Calculated properties

When LiTl2MoF6 (lithium thallium molybdenum fluoride) (Fm-3m) is calculated with r2SCAN+U (remark: the magnetic order is undecided), the magnetic moment is 0.30 Bohr magnetons per atom.
We ran GGA-PBE on EuMoO3 (Pm-3m) and found that its magnetic moment is 0.00 Bohr magnetons per atom. Experiment gives EuMoO3 (perovskite, Pm-3m) a saturation moment per atom of 1.36 μB (film, in a saturating field, SQUID magnetometry).